{"formula": "Co8AgNiPt2", "sg": "P2/m", "case": "-1% uniaxial strain along [010]", "xc": "BEEF-vdW", "D(E) averaged from about 0.4 eV below to about 0.4 eV above EF [states/eV per atom]": 1.055, "spin polarization ratio near the Fermi energy [%]": -69.34, "largest local spin magnetic moment μ_spin [μ_B]": 1.751}
{"formula": "Al12WTa3", "sg": "Immm", "case": "+2% biaxial strain in the (001) plane", "xc": "PBEsol", "D(E) averaged from about 0.4 eV below to about 0.4 eV above EF [states/eV per atom]": 0.304, "strain energy Es [meV/atom]": 12.93, "average of the two in-plane principal stresses (tension taken as positive) [GPa]": 6.468}
{"formula": "Zn6Au2CuTa3", "sg": "Cmmm", "xc": "PBEsol+SOC", "D(E) averaged from about 0.4 eV below to about 0.4 eV above EF [states/eV per atom]": 0.376}
{"formula": "manganese mononitride", "sg": "I4/mmm", "case": "+2% biaxial strain in the (001) plane, other dimensions held", "xc": "PBEsol+SOC", "D(E) averaged from about 0.4 eV below to about 0.4 eV above EF [states/eV per atom]": 0.483, "largest local spin magnetic moment μ_spin [μ_B]": 3.021, "max. abs. orbital moment on a single atom [μ_B]": 0.003, "lab value": "unstrained MnN (theta-MnN, tetragonally distorted NaCl type, I4/mmm): ordered moment = 3.3 μB (for Mn, 300 K, neutron powder diffraction)"}
{"formula": "GaNi2Mg", "sg": "Fm-3m", "xc": "HSE06", "D(E) averaged from about 0.4 eV below to about 0.4 eV above EF [states/eV per atom]": 0.446}
{"formula": "In2ScS4", "sg": "Imma", "xc": "r²SCAN", "D(E) averaged from about 0.4 eV below to about 0.4 eV above EF [states/eV per atom]": 0.400}
{"formula": "LaSbS", "sg": "P4/nmm", "xc": "vdW-DF3-opt2", "remark": "doubtful", "D(E) averaged from about 0.4 eV below to about 0.4 eV above EF [states/eV per atom]": 0.127}
{"formula": "ordered Ta0.25Nb0.75N", "sg": "P2_1/m", "case": "at 12 GPa", "xc": "rSCAN", "remark": "doubtful: the cells may differ in a second way, such as a distortion that only some of them made, so their differences needn't come from the stated change", "D(E) averaged from about 0.4 eV below to about 0.4 eV above EF [states/eV per atom]": 0.342}